First-principles data

Within DFT-HSE06, InNbO4 (space group P2/c) is found to have a calculated largest eigenvalue gap in the neighborhood of the Fermi level of 4.868 eV and a calculated energy gap between occupied and unoccupied states of 4.868 eV.
A Ni_Mn center in BaSrMn2O5 (space group P4/mmm, #123) (1 in 8) was studied in DFT-HSE06 (remark: not the ground state; doubtful: it includes the strain energy of another functional's geometry), where its substitution energy E_sub equals 2.3 eV.
Within DFT-PBEsol, a neutral V_W center in TiNbWRu (space group Pmmm, #47) (32-atom cell, from the pure elements) is found to have a defect formation energy of 2.0 eV.
A Sb_Bi center in Cs2Rb2HgBi2 (space group R-3m, #166) (25% Sb) was studied in DD-PBE0, where its calculated largest eigenvalue gap in the neighborhood of the Fermi level equals 1.250 eV and its calculated energy gap between occupied and unoccupied states equals 1.250 eV.
Within DFT-HSE06, VMoO5 (space group P4/n, #85) is found to have a largest local spin magnetic moment μ_spin of 0.748 μ_B. When it is measured, the ordered moment is 0.41 μB (for V, 2 K, neutron powder diffraction).
A (100) film of Mg4PdAl (about 10 Å thick, with In for the outermost Mg) was studied in DFT-PBEsol, where its calculated band gap equals 0.0 eV.
RbIF (space group I4/mmm) was studied in DFT-PBEsol, where its average volume per atom equals 30 A^3/atom.
Cs2KRhCl6 (space group Fm-3m, #225) was studied in DFT-HSE06, where its CBM effective mass equals 0.88 m₀.